DFT results

L12 ZrRh3 by r²SCAN+rVV10 -> calculated E_gap 0.00 eV
BaPt2As in I-42d, uniaxially strained by -1% along [110] by HSE06 hybrid DFT (remark: doubtful) -> D(E) averaged from about 0.2 eV below to about 0.2 eV above EF 0.210 states/eV per atom
RbK3N4F2 in Cm by DFT-LDA -> average volume per atom 17.3 Å³/atom
TaAsSe in Pbcm by HSE06 hybrid DFT -> average volume per atom 19.0 Å³/atom
MnGa2Sn6 in P-62m by DFT (PBEsol) (remark: not the ground state) -> maximum site-projected spin moment 2.496 Bohr magnetons
Al3P2As in Pmm2 by GFN1-xTB (tight binding) (remark: without LO-TO splitting) -> highest Γ-point phonon frequency 416 1/cm
ReTiMo2Te8 in Pmm2 by rVV10 -> D(E) averaged from about 0.4 eV below to about 0.4 eV above EF 0.609 states/eV per atom, spin polarization ratio near the Fermi energy 2.39 %, G_Hill 21.36 GPa, Young's modulus (Voigt–Reuss–Hill average) 54.14 GPa, maximum site-projected spin moment 0.197 Bohr magnetons, Poisson's ratio νH in the Hill approximation 0.268
PbGe2S6 in Fdd2 by DFT (PBEsol) -> reciprocal of the direction-averaged inverse hole effective mass 1.019 m₀
Cs5HBr2F2 in C2/m by r2SCAN meta-GGA -> average volume per atom 35.9 Å³/atom
LiAgCl2 in I-42d by r2SCAN meta-GGA -> ΔEf -1.33 eV atom⁻¹
Ti2NiAg in Fm-3m, same cell size and shape as Sc2NiAg by r2SCAN meta-GGA -> mean distance to the closest neighbouring atom 2.848 Å, average of the 8 shortest interatomic distances from the Ti site 2.848 Å
ZrAs in R3m by HSE03+SOC -> calculated E_gap 0.00 eV; vs measured: ZrAs (P63/mmc): band gap = 0 eV (metallic, no gap)
Bi2Sb2S3Se3 in R3m by DD-RSH-CAM -> calculated min. direct gap 0.781 eV
Ba2SrLa3Ca6 in I4mm by HSE06 hybrid DFT -> average volume per atom 47.0 Å³/atom
Sn2AsTe in R-3m by DFT-LDA -> D(E) averaged from about 0.2 eV below to about 0.2 eV above EF 0.571 states/eV per atom
LiCuAl2Se4 in I-42m by PET-OMat-S (machine-learned potential) (remark: without LO-TO splitting) -> highest Γ-point phonon frequency 398 1/cm
BaAu2ZnGa in I-4m2 by TM -> D(E) averaged from about 0.2 eV below to about 0.2 eV above EF 0.492 states/eV per atom
CaRhO6Cl in P312 by r2SCAN meta-GGA (remark: without LO-TO splitting) -> highest Γ-point phonon frequency 727 1/cm
NiWO4 in P2/c, +2% biaxial strain in the (001) plane by PBEsol+U (remark: not the ground state) -> magnetic moment 0.33 μB/atom
GaN in R3m, biaxially strained by -1.6% in the (0001) plane by PET-MAD-S 1.6 (machine-learned potential) -> average volume per atom 11.1 Å³/atom; vs measured: unstrained GaN (P63mc): volume = 11.52 Å³/atom (diffraction)
Sc2SiGeO7 in Cm, biaxially strained by -1.5% in the (001) plane by DFT (PBEsol) (remark: without LO-TO splitting) -> highest Γ-point phonon frequency 1074 1/cm
wurtzite ZnS in P63mc, +2.25% shear strain between [0001] and [11-20] by DD-r²SCANH -> calculated min. direct gap 3.883 eV; vs measured: unstrained ZnS (2H, P63mc): band gap = 3.91 eV (2 K, gap at Gamma)
PtHgF6 in R-3 by r2SCAN meta-GGA -> static dielectric constant 6.5
BaPdF6 in Fm-3m by GLLB-SC (remark: doubtful) -> CBM effective mass 1.21 m₀